PBEsol+SOC gives cubic Zn7CaO12 (#204) a N(E) within ~0.4 eV of E_F of 0.838 states/eV per atom.

r2SCAN meta-GGA predicts that Pt6ZnSb (P4/mmm) (+1.2% biaxial strain in the (001) plane) has a N(E) within ~0.2 eV of E_F of 0.533 states/eV per atom, a strain-induced change in total energy of 3.383 meV per atom and a mean in-plane stress (negative in compression) of 2.752 GPa.

r2SCAN meta-GGA predicts that rhombohedral Hg4MgSeTe4 (#160) has a theoretical density of 6.918 g cm⁻³, a nearest-neighbor distance averaged over all atoms of 2.783 Å, a unit cell dimension a of 4.589 Å, a length of lattice vector c of 55.91 Å and a mean bond length between the Hg site and its 4 nearest neighbours of 2.810 Å.

DFT (PBEsol) predicts that Ag2BiAsSe4 (Imma) has a formation energy per atom of -0.15 eV per atom.

PET-OMat-S (machine-learned potential) gives orthorhombic GaMg5Mn2 (#55) a mean atomic volume of 18.5 Å3/atom.

BEEF-vdW gives tetragonal Sn4AgAu (#123) a theoretical band gap of 0.00 eV.

MACE-MPA-0 (machine-learned potential) gives HfZr3O8 (P1) (+0.75% biaxial strain in the (001) plane) a strain-induced change in total energy of 1.749 meV per atom and a mean in-plane stress (negative in compression) of 3.192 GPa.

PET-OMat-S (machine-learned potential) predicts that orthorhombic NiPdSrSi5 (#44) has a formation energy per atom of -0.25 eV per atom.

PET-OMAD-S (machine-learned potential) gives Hf3Zr2WN6 (P3m1) a Voigt–Reuss–Hill shear modulus of 141.7 GPa, an E_VRH of 359.2 GPa, an elastic stiffness c11 of 453.6 GPa, an elastic stiffness c12 of 159.3 GPa, an elastic stiffness c13 of 160.3 GPa and an elastic stiffness c33 of 447.6 GPa.

HSE06 hybrid DFT gives tetragonal ZnAlAg2Pd4 (#123) a mean atomic volume of 15.2 Å3/atom.

MACE-MPA-0 (machine-learned potential) gives orthorhombic Pb2Au5Ca (#71) (remark: without LO-TO splitting) a highest-frequency Γ mode without LO–TO splitting of 152 cm⁻¹.

HSE06 hybrid DFT gives monoclinic Ta2InAlO8 (#8) (same cell size and shape as InFeTa2O8) a theoretical smallest valence-to-conduction band gap at the same k-point of 5.969 eV.

DFT (PBEsol) predicts that In8Ge3 (C2/m) (+3.6% biaxial strain in the (001) plane, other dimensions held) has a nearest-neighbor distance averaged over all atoms of 3.086 Å, a shortest In–neighbor distance in the first coordination shell of 3.131 Å and a d_max from In to its first coordination shell of 3.610 Å.

HSE06 hybrid DFT predicts that orthorhombic NbMg2Sb3 (#63) has a theoretical band gap of 0.00 eV.

HSE06 hybrid DFT gives monoclinic ordered Sc2Te0.75Se2.25 (#5) (+4.5% biaxial strain parallel to (010)) a d_max from Te to its first coordination shell of 3.025 Å and an out-of-plane strain normal to (010) of -2.549 %.

DFT (PBEsol) gives monoclinic Cr2WTaC4 (#12) a v_L (polycrystal) of 6.941 km s⁻¹, a polycrystalline transverse sound velocity of 3.925 km s⁻¹ and a Debye temperature from elastic wave velocities of 612.4 K.

Experimentally, Kr (Fm-3m) has a band gap of 11.59 eV. evGW0@r2SCAN gives cubic Kr (#229) a theoretical band gap of 12.23 eV.

PET-OMat-S+D3(BJ) (machine-learned potential) gives ZrSiS (P4/nmm) (-3% biaxial strain in the (110) plane, other dimensions held) a strain-induced change in total energy of 35.19 meV per atom and a mean in-plane stress (negative in compression) of -12.44 GPa.

WC predicts that orthorhombic IrZrSi (#62) (remark: doubtful: it includes the strain energy of another functional's geometry) has a structural energy difference relative to the P-62m form of -37.98 meV per atom.

DFT (PBEsol) gives Ni8AgAu (P2/m) a N(E) within ~0.2 eV of E_F of 1.515 states/eV per atom, a spin polarization ratio near the Fermi energy of -75.51 % and a maximum spin magnetic moment on a single atom of 0.693 μ_B.

HSE06 hybrid DFT predicts that a 2D sheet of B2NP has a theoretical smallest valence-to-conduction band gap at the same k-point of 2.811 eV.

rev-vdW-DF2 predicts that trigonal Sn2ZrTe6 (#164) (remark: without LO-TO splitting) has a highest-frequency Γ mode without LO–TO splitting of 201 cm⁻¹.

DFT (PBEsol) gives cubic InCuNi4 (#216) a ν_H of 0.350, a v_L (polycrystal) of 5.265 km s⁻¹, a polycrystalline transverse sound velocity of 2.526 km s⁻¹ and a Debye temperature from elastic wave velocities of 367.2 K.

HSE06 hybrid DFT gives TiGeSi2O8 (Pm) an effective mass of electrons of 1.07 m_0.

r2SCAN meta-GGA predicts that InGa4Al2N7 (R3m) has a mean atomic volume of 11.7 Å3/atom.

HSE06 hybrid DFT gives orthorhombic CuMoTi6 (#47) a formation energy per atom of 0.02 eV per atom.

PET-MAD-S 1.6 (machine-learned potential) gives rhombohedral Al12NiCu (#148) (under uniaxial strain of -0.5% in the [11-20] direction) a mean atomic volume of 14.8 Å3/atom.

PBEsol+SOC predicts that tetragonal RhPrSi (#129) has a N(E) within ~0.2 eV of E_F of 2.111 states/eV per atom, a maximum spin magnetic moment on a single atom of 1.942 μ_B and a magnitude of the largest atomic orbital magnetic moment of 1.494 μ_B.

DFT (PBEsol) gives tetragonal Au4Ni3 (#139) a formation energy per atom of 0.06 eV per atom.

MACE-MPA-0 (machine-learned potential) gives orthorhombic Ti2ZrBa3O9 (#25) (+3% biaxial strain parallel to (010), zero out-of-plane strain) a strain-induced change in total energy of 19.68 meV per atom and a mean in-plane stress (negative in compression) of 6.775 GPa.

mTASK predicts that tetragonal MnMgSe2 (#115) (+2% biaxial strain parallel to (001), zero out-of-plane strain) (remark: doubtful: the cells may be in different spin or electronic states, so their differences needn't come from the stated change) has a theoretical band gap of 3.40 eV.

r2SCAN meta-GGA gives monoclinic ordered Ta0.5Nb0.5N (#8) (3 GPa) a unit cell dimension a of 13.24 Å, a unit-cell edge length b of 3.146 Å, a length of lattice vector c of 5.433 Å, a theoretical density of 9.709 g cm⁻³, a nearest-neighbor distance averaged over all atoms of 1.966 Å and a shortest N–neighbor distance in the first coordination shell of 1.957 Å.